Zn6SSe4Te (P3m1) by MACE-MPA-0 (machine-learned potential) → formation enthalpy -0.68 eV per atom
Y9Sc2InN12 (C2/m), uniaxial strain ∥ [001]: +1% by DFT (PBE) → harmonic average of the effective mass of holes over crystal directions 0.438 m₀, strain energy per atom 1.244 meV atom⁻¹, σ (uniaxial, tension positive) 2.948 GPa
GeSi5N8 (Pm), -3% biaxial strain in the (001) plane by revPBE → theoretical band gap 4.09 eV
BaCdNi4O8 (Imm2) by PBE+U → largest atomic spin magnetic moment 1.990 μB
Ge3Pb2C3 (P3m1) by DFT (PBEsol) → density of electronic states g(E) within roughly 0.2 eV on either side of the Fermi level 0.346 states/eV per atom
Pb2P2S7 (C2), uniaxial strain ∥ [001]: +0.5% by DFT (PBEsol) → V/N 23.9 Å³ per atom
BiSbTe3 (Cc), at 1 GPa by DFT (PBE) → unit cell dimension a 11.42 Å, unit-cell parameter b 8.004 Å, lattice parameter c 7.779 Å, density ρ 6.997 g/cm3, average distance from each atom to its closest neighbor 2.943 Å, shortest center-to-vertex distance in the Bi coordination polyhedron 3.015 Å
PZO (PbZrO3) (I4/mcm) by DFT (PBEsol) → density ρ 8.247 g/cm3, average distance from each atom to its closest neighbor 2.198 Å, unit cell dimension a 5.776 Å, lattice parameter c 8.364 Å, ⟨d⟩ from the Pb site to its 8 NNs 2.755 Å [expt.: PbZrO3 (Pbam): density 8.3 g/cm³]
CuGe2SnO5 (P3m1), under biaxial strain of +1.5% in the (0001) plane by DFT (PBE) → magnetic moment per atom 0.03 μ_B/atom
RbVMnO6 (Imma) by DFT-LDA → magnetic moment per atom 0.11 μ_B/atom
Sb2Fe4O9 (Cc) by r2SCAN meta-GGA → largest atomic spin magnetic moment 3.690 μB
ordered Si0.5Ge0.5 (R-3m), +2% uniaxial deformation along [11-20], cell otherwise fixed by DFT (PBE) (remark: without LO-TO splitting) → maximum zone-center phonon frequency (no LO-TO splitting) 453 cm^-1 [expt.: Si0.5Ge0.5 (diamond-type random alloy, Fd-3m): highest zone-centre phonon 490 cm⁻¹ (film, 300 K, Raman scattering)]
HfPbO4 (P-4m2), at the lattice parameters of HfZrO4 by GW (G0W0 from PBE) → theoretical minimum vertical band gap 1.365 eV
Sn3CdO4 (C2/m) by DFT-LDA → V/N 15.6 Å³ per atom
YNi2Si2 (I4/mmm), +0.75% biaxial strain in the (001) plane by DFT (PBEsol) → density of electronic states g(E) within roughly 0.2 eV on either side of the Fermi level 0.590 states/eV per atom, strain energy per atom 1.135 meV atom⁻¹, average in-plane normal stress (+ tensile, − compressive) 1.718 GPa
selenium (Se) (P3121) by r2SCAN meta-GGA (remark: doubtful: it relaxed to a cell whose proportions differ from the given one's by over 8%) → V/N 29.0 Å³ per atom [expt.: volume 27.10 Å³/atom (diffraction)]
IrCoSi2 (P21), +1% biaxial strain in the (001) plane by DFT (PBEsol) → longest Co bond length in the first coordination shell 2.897 Å, lattice strain perpendicular to the (001) planes -1.170 %
ordered In0.5Ga0.5AlO3 (R3), uniaxial strain ∥ [11-20]: -3% by HSE06@PBE → theoretical band gap 4.52 eV
MgHg2PbO4 (Pmmm), at a pressure of 3 GPa by DFT (PBEsol) → theoretical band gap 0.00 eV
tin carbide (SnC) (R-3m) by PET-OMat-S (machine-learned potential) → min. optical phonon freq. at Γ (imag. as negative) 72.33 cm^-1
BiSbI6, 2D sheet by HSE06 hybrid DFT → ionization potential (IP) 6.85 eV
PbSnAs2 (R3m), under biaxial strain of -1.6% in the (0001) plane by PBE+D3(BJ) → unit cell dimension a 4.107 Å, lattice parameter c 27.01 Å, density ρ 6.005 g/cm3, average distance from each atom to its closest neighbor 2.656 Å, shortest center-to-vertex distance in the Sn coordination polyhedron 2.594 Å, longest Sn bond length in the first coordination shell 2.665 Å
Li2CdSiO4 (C2/m), under biaxial strain of -2.4% in the (001) plane by DFT (PBEsol) → longest Si bond length in the first coordination shell 1.855 Å, lattice strain perpendicular to the (001) planes 1.399 %
Bi2ZrWO8 (C2) by MACE-MPA-0 (machine-learned potential) → V/N 14.0 Å³ per atom
Ag2I3 (R-3c) by r2SCAN meta-GGA → density of electronic states g(E) within roughly 0.2 eV on either side of the Fermi level 1.083 states/eV per atom
titanium monosilicide (TiSi) (Cmmm), under biaxial strain of -1% in the (001) plane by SCAN → V/N 14.4 Å³ per atom
Re4S5Se3 (P3m1) by PBE+D3(BJ) → density ρ 9.004 g/cm3, average distance from each atom to its closest neighbor 2.440 Å, unit cell dimension a 3.143 Å, lattice parameter c 24.62 Å, ⟨d⟩ from the Re site to its 6 NNs 2.450 Å
ZnCd5Te6 (P31m), (0001)-plane biaxial strain: +2%, cell clamped out of plane by WC → strain energy per atom 8.250 meV atom⁻¹, average in-plane normal stress (+ tensile, − compressive) 1.927 GPa
Ba3In2O6 (I4/mmm), -1.6% biaxial strain in the (100) plane by DFT (PBE) → theoretical minimum vertical band gap 1.408 eV
TiNb (Pm-3m) by r2SCAN meta-GGA → formation enthalpy 0.09 eV per atom
AgAuI2 (P3m1) by PBE+D3(BJ) → V/N 30.4 Å³ per atom
MnFe2Ni9 (P-3m1), under biaxial strain of -0.75% in the (0001) plane by WC → density of electronic states g(E) within roughly 0.4 eV on either side of the Fermi level 0.836 states/eV per atom, spin polarization ratio near the Fermi energy -31.22 %, largest atomic spin magnetic moment 3.064 μB